Computed values

1. CrNi₂O₆Ta (R3): DFT-r2SCAN volume 10.2 Å³ per atom
2. CaGaPbPt₂ (P4/nmm): MACE-MPA-0 (machine-learned potential) volume 21.7 Å³ per atom
3. FeNiPt₂ (P4/mmm), +1% uniaxial strain along [100]: DFT-PBEsol volume 13.2 Å³ per atom
4. ZrV2C (Cmcm), +2.4% biaxial strain in the (010) plane: DFT-PBEsol volume 12.9 Å³ per atom
5. 2H delafossite copper aluminum oxide, +0.8% uniaxial strain along [11-20]: vdW-DF-C09 volume 10.0 Å³ per atom [expt.: unstrained CuAlO2 (P63/mmc): volume = 9.99 Å³/atom (diffraction)]
6. Al₂Dy₆O (Fm3̄m): DFT-r2SCAN volume 24.9 Å³ per atom
7. As₃Ga₄Sb (P4̄3m): DFT (LDA) volume 23.6 Å³ per atom
8. Au₂CoNb (P4/mmm): SevenNet-0 (machine-learned potential) (remark: doubtful: it relaxed to a cell whose proportions differ from the given one's by over 8%) volume 16.2 Å³ per atom
9. Al₃InP₄ (P3m1): r²SCAN+rVV10 volume 21.6 Å³ per atom
10. ClPTe (P3m1): DFT (LDA) volume 23.2 Å³ per atom
11. AgCuZnSnSe4 (C2), I-4 order: DFT-PBEsol volume 24.1 Å³ per atom
12. Mn3Al5 (Cmmm): DFT-PBEsol volume 13.4 Å³ per atom
13. Cu2Sb-type manganese aluminum germanide (P4/nmm), +0.5% uniaxial strain along [100]: DFT-HSE06 (remark: doubtful) volume 16.6 Å³ per atom [expt.: unstrained MnAlGe (P4/nmm): volume = 15.15 Å³/atom (diffraction)]
14. BInN₂ (P3m1): PET-MAD-S 1.6 (machine-learned potential) volume 10.5 Å³ per atom
15. Ba3Ga2O6 (I4/mmm): DFT-PBEsol volume 15.2 Å³ per atom
16. AsLiMgO₄ (I4̄): DFT-r2SCAN volume 13.0 Å³ per atom